DFT results

| Formula | Space group | System | Theory | Remark | Calculated band gap [eV] | observed |
|---|---|---|---|---|---|---|
| C4H12Br4FeP | F-43m | biaxial ε_∥ = -1%, (001) plane | r²SCAN+D3(BJ) | - | 1.84 | - |
| ordered Sc0.6In0.4N | Immm | - | PBEsol | - | 0.96 | - |
| Al3B4P5As2 | Imm2 | biaxial ε_∥ = -0.75%, (010) plane | HSE06 | - | 0.35 | - |
| Al2SiO5 | Cmcm | - | HISS | - | 9.07 | Al2SiO5 (Pnma): band gap = 9.1 eV (single crystal, XPS valence edge plus core-level electron energy loss onset) |
| HNiO2 | Pmn21 | - | BEEF-vdW | - | 0.00 | HNiO2 (phase not stated): optical gap = 1.75 eV (approximate, n-type, charged electrode material, optical absorption) |
| Mo3Co2NiSi3 | P3m1 | [1-100] axis strained by +2%, remaining dimensions unchanged | HSE06 | - | 0.00 | - |
| Nb4Ru4CN3 | P-1 | - | HSEsol | - | 0.00 | - |
| CdSnZn2Te4 | I-4 | - | PBE0 | - | 1.49 | - |
| Ga7N3Sb2As2 | P1 | - | r²SCAN | - | 0.33 | - |
| Rb4CuAgP2 | C2/m | C2/m order with 100% unlike pairs | revPBE0 | - | 2.60 | - |
| TaMoNiAl | F-43m | - | r²SCAN | - | 0.00 | - |
| HfTi3Si2Ge2 | Pm | uniaxially strained by +0.5% along [001] | r²SCAN | - | 0.00 | - |
| ordered GeS0.6Se0.4 | Immm | - | PBE0 | doubtful: the k-mesh, or the interpolation on it, may be too coarse | 0.49 | - |
| PuF3 | P6_3/mmc | - | PBEsol+U+D3(BJ)-ATM | - | 3.55 | - |
| Cs2KYBr6 | Fm-3m | biaxial ε_∥ = +3.6%, (001) plane | HSE06 | - | 5.30 | - |
| PbS3 | P2_1/m | - | optB88-vdW | - | 0.25 | - |
| C6H16Al2Cl4N2 | P-1 | -1% uniaxial strain along [010] | HSE06+D3 | - | 6.99 | - |
| Pb5SnS3Te3 | P3m1 | [0001] axis strained by +2.4%, remaining dimensions unchanged | rev-vdW-DF2 | - | 0.47 | - |
| Rh4As4Te3Se | R3 | - | r²SCAN | - | 0.53 | - |
| Sn5C2Ge3 | R3m | - | WC | - | 0.00 | - |
| Zr5In | Cmmm | lattice fixed to that of Ti5In | r²SCAN | - | 0.00 | - |
| Pt3Cu4 | R3m | - | HSE12s | - | 0.00 | - |
| TiV2W | Immm | - | HSE06 | - | 0.00 | - |
| LiYbTe2 | R-3m | - | PBEsol | doubtful; 4f levels left out | 0.82 | - |
| TlPbIBr2 | Cmc2_1 | - | HSE06 | - | 3.25 | - |
| BeZn3S3Se | Cm | - | HSE06 | - | 3.59 | - |
| Ac2SiCl2 | P-3m1 | - | SCAN0 | - | 1.80 | - |
| MnNi5Fe2 | I4/mmm | -3% biaxial strain in the (001) plane | PBEsol | - | 0.00 | - |
| cubic antiperovskite Ca3GeO | Pm-3m | at 2 GPa | B3LYP | - | 0.97 | Ca3GeO (Imma) at ambient pressure: band gap = 0.8 eV (powder, diffuse reflectance) |
| RuPdNi2B2 | Fmm2 | biaxial ε_∥ = -1.6%, (010) plane | optB88-vdW | - | 0.00 | - |
| Gd2MoO6 | I-42m | at 16 GPa | HSE06 | - | 4.58 | Gd2MoO6 (C2/c) at ambient pressure: band gap = 3.28 eV (powder, absorption edge from reflection spectrum) |
| Nb3WFe2 | P4/mmm | FM | MVS | - | 0.00 | - |